Calculated properties

Formula  Symmetry  System  Functional  Remark  Result  observed
HfZrS$_4$  P$\bar{4}$m2, No. 115  -  PET-OMAD-S (machine-learned potential)  without LO-TO splitting  highest phonon wavenumber at q = 0 (without LO–TO splitting) 373 cm-1  -
Hg$_2$SeTe  P$\bar{4}$m2, No. 115  -  PBE  -  bulk modulus 38 GPa  -
Rb$_2$Ca$_2$AsSb  P4mm, No. 99  -  PBEsol  doubtful  harmonic average of the effective mass of holes over crystal directions 1.347 m_e  -
orthorhombic barium orthosilicate  Pnma, No. 62  -  PBEsol  -  lattice parameter a 7.458 Å; b-axis lattice constant 5.751 Å; c 10.20 Å; density 5.570 g/cm³; avg. NN distance r$_{NN}$ 1.924 Å  a = 7.513, b = 5.772, c = 10.225 Å (diffraction, on the paper's own axes), density 5.48 g/cm³ (Eu2+-activated phosphor)
tritungsten carbide (W$_3$C)  Pnma, No. 62  on the lattice of Cr3C  r2SCAN  -  avg. NN distance r$_{NN}$ 2.027 Å; average distance from the W site to its 2 nearest neighbors 2.038 Å  -
LiLaMo2O8  I-4  at 8 GPa  PBEsol  -  ΔV/V$_0$ -9.042 %  -
TaNbN$_2$  Imm2, No. 44  +3% uniaxial strain along [001], other dimensions held  PBE  -  avg. NN distance r$_{NN}$ 2.244 Å; smallest first-neighbour distance of niobium 2.246 Å; maximum first-shell bond length around niobium 2.272 Å  -
Hf$_3$Zr  Pmm2, No. 25  -  PBEsol  -  cell volume per atom 21.8 A^3/atom  -